First-principles data

## Zr₂ScC₃ (I4/mmm), (110) plane strained biaxially by +1.5%
LDA results
calculated Eg: 0.0 eV

## InB2AlP4 (Amm2), +1% uniaxial strain along [001]
HSE06@PBE results
remark: doubtful: the step to a band edge, which was taken from another method's bands, may not hold here
calculated Eg: 1.0 eV

## AlInGa6P2As6 (Cm), +0.75% shear strain between [100] and [010]
HSE06@PBE results
calculated Eg: 1.5 eV

## MoNbS₄, atomically thin sheet, uniaxially strained in-plane by +1.5%, normal to a shortest lattice vector, remaining dimensions unchanged
GFN1-xTB (tight binding) results
calculated Eg: 0.0 eV

## ordered InP₀.₅As₀.₅ (P4̄m2)
GW (G₀W₀@PBE) results
calculated Eg: 0.6 eV

## ordered GeS₀.₅Te₀.₅ (Pm), (100) plane strained biaxially by +0.8%
HSE06 results
calculated Eg: 0.4 eV

## NiAl₃ (Pm3̄m)
PBE+SOC results
calculated Eg: 0.0 eV
experiment: NiAl3 (Pnma): band gap 0 eV (metallic, no gap)

## ordered MoS₀.₇₅Se₁.₂₅ (P3m1)
GFN1-xTB (tight binding) results
remark: doubtful: it relaxed to a cell whose proportions differ from the given one's by over 8%
calculated Eg: 0.7 eV

## NaSrIn3P4 (P-43m)
MS2 results
calculated Eg: 0.5 eV

## η-Cu2In (P63/mmc), at 10 GPa
PBEsol+SOC results
calculated Eg: 0.0 eV

## HfSi5N8 (I-4)
HSE06@PBE results
calculated Eg: 4.8 eV

## VHf₃S₈ (P3̄m1), (0001) plane strained biaxially by +1%
LDA+U results
calculated Eg: 0.0 eV

## Mg₂SrAs₂ (P3̄m1), with the lattice vectors of CaMg₂As₂
PBE results
calculated Eg: 1.2 eV

## Au₃KS₂ (C2/m), (001) plane strained biaxially by -1.5%
HSE06@PBE results
calculated Eg: 2.1 eV

## rock-salt AgBr (Fm3̄m)
HSE06 results
calculated Eg: 1.8 eV
experiment: band gap 2.69 eV (4.2 K, optical absorption)

## Ga₃Pd₇ (C2/m), (001) plane strained biaxially by -3%
PBE results
calculated Eg: 0.0 eV

## Bi2O2Se (I4/mmm)
revPBE results
calculated Eg: 0.6 eV

## SnTiBiNaO₆ (R3)
HSE06 results
calculated Eg: 3.5 eV

## PdPt₃Mo₂ (Pmm2), (001) plane strained biaxially by -1%
vdW-DF2 results
calculated Eg: 0.0 eV

## Sn₂GeSeTe₂ (P3̄m1)
PBE results
remark: doubtful: the gap is so narrow that the bands may be crossed or inverted
calculated Eg: 0.0 eV

## CdSrF₄ (R3̄m)
PBE0@PBE results
calculated Eg: 7.1 eV

## CdMg₃Ge₄O₈ (Pm)
r2SCAN results
calculated Eg: 1.8 eV

## TaSnTiS₆ (P3m1), (0001) in-plane biaxial strain of +2%, no out-of-plane cell relaxation
LDA (VWN) results
calculated Eg: 0.0 eV

## Cu3BiP2Cl2 (Fmm2), at 3 GPa
RPBE results
calculated Eg: 0.4 eV